{"formula": "Ce2RhIn8", "sg": "P4/mmm", "xc": "r²SCAN", "average volume per atom [Å³ per atom]": 24.5, "observed": "volume 24.25 Å³/atom (298 K, diffraction)"}